{"formula": "Pd3 Se1", "sg": "Cmcm", "case": "Br atom occupying a Se lattice site, substitution level 1/8", "xc": "r²SCAN-L", "remark": "doubtful: it includes the strain energy of another functional's geometry", "substitution energy [eV]": 1.1}
{"formula": "Ag2 Au3 In5 Ni2", "sg": "Imm2", "xc": "PET-OMat-S (machine-learned potential)", "cell volume per atom [Å³ per atom]": 19}
{"formula": "Hf3 S2 Se8 Ta2", "sg": "Cm", "case": "neutral Ta vacancy (next to 1 S and 5 Se), 30 atoms/cell", "xc": "rev-vdW-DF2", "density of states within about 0.4 eV of the Fermi energy [states/eV per atom]": 0.268}
{"formula": "CaNbSi2O7", "sg": "C2", "case": "neutral O interstitial, 33-atom cell, from the pure elements", "xc": "r²SCAN", "formation energy E_f [eV]": -3.4}
{"formula": "Co1 In8", "sg": "P31m", "xc": "HSE", "density of states within about 0.4 eV of the Fermi energy [states/eV per atom]": 0.378}
{"formula": "Cs3 H5 Mn1", "sg": "I4/mcm", "case": "neutral Mn vacancy, 36-atom supercell, referenced to the pure elements", "xc": "r²SCAN+rVV10", "formation energy E_f [eV]": 5.1}
{"formula": "Fe1 La2 O6 Pd1", "sg": "R-3", "case": "(11-20) facet, slab thickness = 5.6 Å", "xc": "HSE", "remark": "not the ground state", "IP [eV]": 6.1}
{"formula": "Ni3Au4", "sg": "I4/mmm", "xc": "r²SCAN", "lattice parameter a [Å]": 2.860, "lattice parameter c [Å]": 24.90}
{"formula": "MgAu6In", "sg": "P-6m2", "case": "neutral Au vacancy (site 1 of 2), 24-atom cell", "xc": "HSE", "density of states within about 0.4 eV of the Fermi energy [states/eV per atom]": 0.277}
{"formula": "In2 Rh2 Zn1", "sg": "P4/mbm", "case": "(100) facet, slab thickness = 6.5 Å", "xc": "HSE", "calculated energy band gap [eV]": 0.0}
{"formula": "Mo1 V2", "sg": "I4/mmm", "xc": "r²SCAN+SOC", "cell volume per atom [Å³ per atom]": 14}
{"formula": "Pd2 Sn1 Ti1", "sg": "I4/mmm", "case": "(100) facet, slab thickness = 6.4 Å", "xc": "TM", "work function Φ [eV]": 4.4}
{"formula": "A15 Nb3Au", "case": "Ir atom occupying a Nb lattice site, substitution level 1/24", "xc": "HSE", "remark": "doubtful: it includes the strain energy of another functional's geometry", "substitution energy [eV]": -0.9}
{"formula": "Sr3NBi", "sg": "Pm-3m", "case": "Si substituting for N, 1 in 7", "xc": "GGA-PBEsol", "calculated maximum gap around the Fermi energy [eV]": 0.363, "calculated energy gap between occupied and unoccupied states [eV]": 0.000, "experiment": "undoped Sr3NBi (Pm-3m): band gap = 0.89 eV (powder, diffuse reflectance)"}
{"formula": "Al3 As3 Ga1 Sb1", "sg": "P3m1", "case": "(11-20) facet, slab thickness = 6.1 Å", "xc": "HISS", "calculated lowest direct bandgap [eV]": 1.506}
{"formula": "Ni4 Si1", "sg": "I4/m", "xc": "r²SCAN+rVV10", "density of states within about 0.2 eV of the Fermi energy [states/eV per atom]": 1.089}
{"formula": "Ba1 Cu2 Se2", "sg": "Pnma", "case": "(001) facet, slab thickness = 21.3 Å", "xc": "AM05", "remark": "doubtful: it includes the strain energy of another functional's geometry", "specific surface energy [J/m²]": 0.7}
{"formula": "Ta2C", "sg": "P-31m", "case": "(10-10) surface, 17.1 Å film", "xc": "SG4", "remark": "doubtful: it includes the strain energy of another functional's geometry", "specific surface energy [J/m²]": 3.7}
{"formula": "CsPdO6I", "sg": "P312", "xc": "GGA-PBEsol", "Voigt–Reuss–Hill shear modulus [GPa]": 23.08, "E_VRH [GPa]": 60.48, "elastic tensor component C11 [GPa]": 140.0, "elastic tensor component C12 [GPa]": 66.77, "elastic tensor component C13 [GPa]": 19.42}
{"formula": "Hf1 S2 Se2 Te2 Zr2", "sg": "Cm", "xc": "rev-vdW-DF2", "density of states within about 0.4 eV of the Fermi energy [states/eV per atom]": 0.221}
{"formula": "Ag1 Au5 Ga1", "sg": "P4/mmm", "case": "neutral Au vacancy (12-fold site), 28-atom supercell, referenced to the pure elements", "xc": "LDA", "remark": "doubtful: it includes the strain energy of another functional's geometry", "formation energy E_f [eV]": 1.5}
{"formula": "Al2 Pd1 Pt8", "sg": "C2/m", "case": "(100) facet, slab thickness = 13.3 Å", "xc": "HSE", "density of states within about 0.2 eV of the Fermi energy [states/eV per atom]": 0.447}
{"formula": "Co4 Ge1 Hf2 Si3", "sg": "Amm2", "xc": "GGA-PBEsol", "remark": "doubtful: it relaxed to a cell whose proportions differ from the given one's by over 8%", "density of states within about 0.4 eV of the Fermi energy [states/eV per atom]": 0.583, "ΔH_mix relative to Co2HfSi2 (I4/mmm) and Co2HfGe2 (I4/mmm) [meV atom⁻¹]": 0.724}
{"formula": "B1 Bi2 Pd6", "sg": "Fm-3m", "case": "(111) facet, slab thickness = 14.5 Å", "xc": "r²SCAN", "work function Φ [eV]": 4.5}
{"formula": "Mo3Cu", "sg": "Pm-3n", "xc": "EAM (force field)", "Voigt–Reuss–Hill shear modulus [GPa]": 95.81, "E_VRH [GPa]": 247.5, "elastic tensor component C11 [GPa]": 381.4, "elastic tensor component C12 [GPa]": 106.3, "elastic tensor component C44 [GPa]": 74.96, "largest normal-mode wavenumber at the simulation cell's Brillouin-zone center [1/cm]": 349.8}
{"formula": "Zn3S2Se", "sg": "P21", "case": "Al substituting for Zn (site 2 of 3), 1 in 12", "xc": "MACE-MPA-0 (machine-learned potential)", "substitution energy [eV]": -0.2}
{"formula": "AlPS3Se", "sg": "P1", "case": "Cl substituting for S (site 2 of 3), 1 in 18", "xc": "GGA-PBEsol", "substitution energy [eV]": 0.1}
{"formula": "Hf1 S1 Se3 Ti1", "sg": "Pm", "xc": "N12", "density of states within about 0.2 eV of the Fermi energy [states/eV per atom]": 0.160}
{"formula": "MgWRh6", "sg": "P4/mmm", "case": "Mo substituting for W, 1 in 4", "xc": "PET-OMat-S (machine-learned potential)", "substitution energy [eV]": 0.1}
{"formula": "orthorhombic CuGeO3", "sg": "Pmma", "case": "Sb atom occupying a Cu lattice site, substitution level 1/8", "xc": "HSE06+D3(BJ)", "remark": "not the ground state", "calculated maximum gap around the Fermi energy [eV]": 2.310, "calculated energy gap between occupied and unoccupied states [eV]": 0.195, "M_tot per cell [Bohr magnetons]": 6, "maximum local spin moment [Bohr magnetons]": 0.789, "experiment": "undoped CuGeO3 (orthorhombic chain germanate, Pmma): band gap = 3.5 eV (optical absorption)"}
{"formula": "As3 Nb5 P5 Ta3", "sg": "Cm", "xc": "HSE", "density of states within about 0.4 eV of the Fermi energy [states/eV per atom]": 0.140}
{"formula": "Ce1 O6 Ti2", "sg": "P-31m", "case": "neutral Ti vacancy, 27 atoms/cell", "xc": "HSE", "calculated maximum gap around the Fermi energy [eV]": 1.169, "calculated energy gap between occupied and unoccupied states [eV]": 0.557, "M_tot per cell [Bohr magnetons]": 4, "maximum local spin moment [Bohr magnetons]": 0.705, "experiment": "undoped Ce1 O6 Ti2 (C2/m): band gap = 2.7 eV"}